Computed values

Task: estimate the LDA result for AuCu$_{3}$In$_{4}$ (P3m1).
Answer: theoretical band gap 0.00 eV

Q: What does EAM (force field) give for TaCoAl (Cmmm) (remark: doubtful: it relaxed to a cell whose proportions differ from the given one's by over 8%)?
A: The incompressibility is 151 GPa.

Q: What does LDA give for WSTe (P-6m2) (+3.6% uniaxial strain along [11-20], other dimensions held) (remark: doubtful: it includes the strain energy of another functional's geometry)?
A: The strain energy is 19.36 meV atom⁻¹.

Q: What does GW (G0W0 from PBE) give for AgI (Fm-3m)?
A: The theoretical band gap is 1.32 eV.
Measurements on AgI (phase not stated) find a band gap of 2.9 eV (298 K, direct).

Q: What does LDA give for BiMnSe$_{3}$ (C2/m)?
A: The largest on-site spin moment is 2.650 μ_B.

Task: estimate the PBEsol result for Ga$_{2}$NP (P3m1).
Answer: atomic volume 15.5 Å³/atom

Q: What does PBE give for PtSn$_{2}$ (Fm$\bar{3}$m) (lattice fixed to that of PtAl$_{2}$)?
A: The D(E) averaged from about 0.2 eV below to about 0.2 eV above E$_{F}$ is 0.278 states/eV per atom, the average Fermi velocity is 7.897 10⁵ m/s, the free-carrier plasma energy averaged over all directions is 5.603 eV and the ρ$_{0λ}$ averaged over transport directions is 15.42 10⁻¹⁶ Ω m².

Task: estimate the GFN1-xTB (tight binding) result for Ge5Si7 (Cm) (+1% biaxial strain in the (001) plane, other dimensions held).
Answer: hole eff. mass (directional harmonic avg.) 0.235 mₑ

Q: What does MACE-MPA-0 (machine-learned potential) give for ordered MgSn$_{0.5}$Si$_{0.5}$N$_{2}$ (Pc)?
A: The min. optical phonon freq. at Γ (imag. as negative) is 126.9 cm⁻¹.

Q: What does EAM (force field) give for MoCo$_{2}$ (Fd$\bar{3}$m)?
A: The incompressibility is 176 GPa.

Q: What does PBEsol give for a free-standing 2D crystal of Bi$_{5}$SbSeTe$_{8}$ (uniaxially strained by +0.75% along a shortest lattice vector)?
A: The transverse in-plane strain ε$_{trans}$ is -0.192 %.

Task: estimate the PBEsol result for HfRhSi (P$\bar{6}$2m).
Answer: E$_{f}$ -1.10 eV atom⁻¹

Q: What does WC give for Co$_{3}$Ru$_{2}$Si$_{10}$ (I4/mmm)?
A: The atomic volume is 13.6 Å³/atom.

Task: estimate the PBEsol+D3 result for B4 MgO (at 6 GPa).
Answer: atomic volume 10.6 Å³/atom
Measurements on MgO (Fm-3m) at ambient pressure find a volume of 9.28 Å³/atom (77 K, diffraction).

Q: What does PBE give for Hf$_{4}$ZrCoBi$_{9}$ (P4/n)?
A: The E$_{f}$ is -0.08 eV atom⁻¹.

Q: What does PET-OMat-S (machine-learned potential) give for M'-LuTaO$_{4}$ (P2/c) (biaxial ε$_{∥}$ = +2%, (001) plane) (remark: doubtful: this method may have relaxed the cell to another structure than the given one)?
A: The strain energy is 7.984 meV atom⁻¹ and the average in-plane normal stress (+ tensile, − compressive) is 5.001 GPa.